Q: What does PBEsol give for Cs5V2Se6 (space group C2/m) (remark: the magnetic order is undecided)?
A: The largest atomic moment is 0.43 μB, the magnetisation is 0.02 T and the lead of parallel spins over the best other order is 0.0 meV per magnetic atom.

Q: What does r2SCAN+rVV10 give for rhombohedral OsKCl6 (space group R-3)?
A: The largest atomic moment is 1.59 μB, the magnetisation is 0.00 T and the lead of parallel spins over the best other order is -39 meV per magnetic atom.

Task: estimate the r2SCAN result for rhombohedral Ga3Ni4Mn (space group R-3m).
Answer: largest atomic moment 3.70 μB, magnetisation 0.56 T, size of the spin polarisation at Fermi level 25 % and lead of parallel spins over the best other order 12 meV per magnetic atom

Task: estimate the r2SCAN result for monoclinic Ti2GaNi4Li5O12 (space group C2).
Answer: largest atomic moment 1.60 μB, magnetisation 0.00 T and lead of parallel spins over the best other order -67 meV per magnetic atom

Task: estimate the r2SCAN result for cubic V4LaBa3O12 (space group Im-3m).
Answer: largest atomic moment 0.95 μB, magnetisation 0.00 T, size of the spin polarisation at Fermi level 0.00 % and lead of parallel spins over the best other order -18 meV per magnetic atom

Task: estimate the r2SCAN+U result for monoclinic BaFe2O4 (barium monoferrite) (space group P21/c).
Answer: largest atomic moment 3.68 μB, magnetisation 0.00 T and lead of parallel spins over the best other order -291 meV per magnetic atom
As measured, BaFe2O4 (gamma, stuffed tridymite, orthorhombic Cmc2_1, Cmc21) has an ordered moment of 3.74 μB (for Fe, 300 K, neutron powder diffraction).

Task: estimate the r2SCAN+U result for monoclinic V6Cu5Cs12O24 (space group C2/m) (remark: the magnetic order is undecided).
Answer: largest atomic moment 0.71 μB, magnetisation 0.01 T and lead of parallel spins over the best other order 0.0 meV per magnetic atom

Task: estimate the r2SCAN result for tetragonal Zn2Be5Cu2Ni5 (space group P4mm).
Answer: largest atomic moment 0.10 μB, magnetisation 0.01 T and size of the spin polarisation at Fermi level 7 %

Q: What does r2SCAN+U give for orthorhombic VCrRbO3F3 (space group Pnma) (remark: the magnetic order is undecided)?
A: The largest atomic moment is 2.37 μB, the magnetisation is 0.28 T and the lead of parallel spins over the best other order is 1 meV per magnetic atom.

Task: estimate the r2SCAN result for monoclinic TaTiO4 (space group P21/c).
Answer: largest atomic moment 0.61 μB, magnetisation 0.00 T and lead of parallel spins over the best other order -16 meV per magnetic atom

Task: estimate the r2SCAN result for tetragonal Pd2Tl2O5 (space group P42/mmc) (remark: the magnetic order is undecided).
Answer: largest atomic moment 0.11 μB, magnetisation 0.03 T and size of the spin polarisation at Fermi level 68 %

Q: What does r2SCAN give for monoclinic Ti8O5N3F8 (space group Pm) (remark: the magnetic order is undecided)?
A: The largest atomic moment is 0.56 μB, the magnetisation is 0.21 T and the lead of parallel spins over the best other order is 1 meV per magnetic atom.

Task: estimate the r2SCAN+U+rVV10 result for tetragonal CrNi6O8 (space group P-4m2).
Answer: largest atomic moment 1.67 μB, magnetisation 0.00 T, size of the spin polarisation at Fermi level 0.00 % and lead of parallel spins over the best other order -43 meV per magnetic atom

Task: estimate the r2SCAN+U result for monoclinic CrNbO4 (chromium orthoniobate) (space group C2/m).
Answer: largest atomic moment 2.38 μB, magnetisation 0.00 T and lead of parallel spins over the best other order -2 meV per magnetic atom

Task: estimate the r2SCAN+U result for monoclinic TiNiCu2O4 (space group P2/m).
Answer: largest atomic moment 1.67 μB, magnetisation 0.00 T and lead of parallel spins over the best other order -4 meV per magnetic atom

Task: estimate the r2SCAN+U result for orthorhombic Nb2Fe2Pb3BaO12 (space group Pmn21).
Answer: largest atomic moment 3.90 μB, magnetisation 0.00 T and lead of parallel spins over the best other order -174 meV per magnetic atom